Calculated properties

Experimentally, Au (Fm-3m) has a volume of 16.88 Å³/atom (293 K, diffraction). Within DFT (r2SCAN), face-centered cubic gold is found to have a V/N of 17.5 Å³/atom.
In the lab, unstrained SiC (24-layer polytype, R3m) shows a volume of 10.37 Å³/atom (diffraction). 24R-silicon carbide (R3m, rhombohedral) (+1.5% biaxial strain in the (0001) plane) was studied in MACE-MPA-0 (machine-learned potential), where its V/N equals 10.8 Å³/atom.
Ti2VCu3 (P3m1, trigonal) (at 8 GPa) was studied in DFT (LDA), where its V/N equals 12.1 Å³/atom.
Experiment gives ZrSiO4 (I41/amd) at ambient pressure a volume of 10.88 Å³/atom (diffraction). Within DFT-PBE, zirconium silicate (ZrSiO4) (P2/c, monoclinic) (at 1.5 GPa) is found to have a V/N of 11.4 Å³/atom.
KNaGeAs2 (Ima2, orthorhombic) (-1% biaxial strain in the (001) plane) was studied in DFT-PBE, where its V/N equals 28.9 Å³/atom.
Experimentally, BN (F-43m) has a volume of 5.91 Å³/atom (diffraction). Within TPSS, zinc-blende boron nitride is found to have a V/N of 6.0 Å³/atom.
Within EAM (force field), NiMoAl10 (P312) (-1.5% biaxial strain in the (0001) plane) is found to have a V/N of 16.1 Å³/atom.
Within rev-vdW-DF2, Ge2In2STe4 (R3m, rhombohedral) is found to have a V/N of 28.1 Å³/atom.
Within DFT-PBEsol, ordered Zr0.5Ti0.5N (P-6m2, hexagonal) (-0.75% biaxial strain in the (0001) plane) is found to have a V/N of 10.5 Å³/atom.
Within DFT (LDA), Ag2CuSn (P3m1) (at 5 GPa) is found to have a V/N of 16.4 Å³/atom.
Within MEAM (force field), MnCoNi2 (Pmmm, orthorhombic) (+0.5% uniaxial strain along [001]) is found to have a V/N of 11.3 Å³/atom.
CoPd (P3m1, trigonal) was studied in SevenNet-0 (machine-learned potential), where its V/N equals 13.5 Å³/atom.
ordered Ba0.5Ca0.5ZrO3 (Cmmm, orthorhombic) was studied in DFT-PBE, where its V/N equals 14.4 Å³/atom.
In experiments on Sb (R-3m), the volume is 30.20 Å³/atom (diffraction). Within DFT (r2SCAN), A7 antimony is found to have a V/N of 31.5 Å³/atom.
FeCoNi (P3m1) (+2% uniaxial strain along [0001]) was studied in MACE-MPA-0 (machine-learned potential), where its V/N equals 11.4 Å³/atom.
AlScHf2O7 (C2, monoclinic) was studied in MACE-MPA-0+D3(BJ) (machine-learned potential), where its V/N equals 12.5 Å³/atom.
Within DFT (r2SCAN), TiMo3N4 (P-6m2, hexagonal) (+2% biaxial strain in the (11-20) plane) is found to have a V/N of 10.2 Å³/atom.
Within PET-OMAD-S (machine-learned potential), SnSi3C2Ge2 (Cm) (-1% biaxial strain in the (010) plane) is found to have a V/N of 15.6 Å³/atom.
In experiments on PbTiO3 (P4mm), the volume is 12.66 Å³/atom (90 K, diffraction). Within DFT (LDA), cubic PbTiO3 (Pm-3m) is found to have a V/N of 11.7 Å³/atom.
Within SevenNet-0 (machine-learned potential), orthorhombic ZnSnN2 (Pna21) is found to have a V/N of 14.0 Å³/atom.
When Sn2OF2 (C2/m) is measured, the volume is 18.87 Å³/atom (diffraction). Within rev-vdW-DF2, Sn2OF2 (C2/m) is found to have a V/N of 18.7 Å³/atom.
Within SevenNet-0 (machine-learned potential), TiIrSi (Pnma, orthorhombic) (+2.4% uniaxial strain along [010]) is found to have a V/N of 14.8 Å³/atom.
TiMg (Pm-3m, cubic) was studied in DFT-PBE, where its V/N equals 19.0 Å³/atom.
NbMoAs2 (Pmm2, orthorhombic) (+3% biaxial strain in the (010) plane) was studied in DFT-PBEsol, where its V/N equals 17.1 Å³/atom.